Computed values

rigid-ion Morse (force field) gives Sr3Ti2ZrO9 in No. 164 an isotropic shear modulus μ (Hill approximation) of 92.40 GPa, a Young's modulus E in the Hill approximation of 234.7 GPa, a C11 of 297.7 GPa, a C12 of 110.1 GPa, a C13 of 102.3 GPa and a C33 of 307.2 GPa.
mBEEF predicts that ordered AlP0.5As0.5 in No. 26 (+1.5% strain applied along the [100] axis) has a mean atomic volume of 21.7 Å^3/atom.
SCAN+rVV10 predicts that TlPS2TeSe in No. 1 has a ΔHf of -0.16 eV per atom.
DFT (r2SCAN) gives InGa3BSb5 in No. 160 a lowest zone-center optical phonon frequency (negative if imaginary) of 31.00 cm⁻¹.
PBEsol+D3(BJ) predicts that Mg3CdS4 in Cmmm has a computed band gap Eg of 1.58 eV.
r2SCAN50 predicts that GaAl3P2As2 in Pmm2 has a computed band gap Eg of 4.16 eV.
DFT-PBEsol predicts that MgBeSi2As4 in No. 82 has an incompressibility of 71 GPa.
DFT (r2SCAN) gives LaLuSbTe in No. 160 a bulk resistivity × MFP, basal plane of 21.68 10⁻¹⁶ Ω m² and a ρλ figure of merit for c-axis transport of 19.22 10⁻¹⁶ Ω m².
Stillinger-Weber (force field) gives HgSe in No. 160 a lowest zone-center optical phonon frequency (negative if imaginary) of 21.94 cm⁻¹.
HSE12s predicts that TaMoSi4C6 in No. 156 has a computed band gap Eg of 0.00 eV.
TM predicts that zinc-blende InP (+1.8% shear, axes [001] and [110]) has an energy relative to the unstrained structure of 1.184 meV atom⁻¹ and a stress in shear of 0.762 GPa.
rSCAN predicts that Ta2C in P-31m has a mean atomic volume of 13.8 Å^3/atom. In the lab, Ta2C (P-3m1) shows a volume of 13.77 Å³/atom (293 K, diffraction).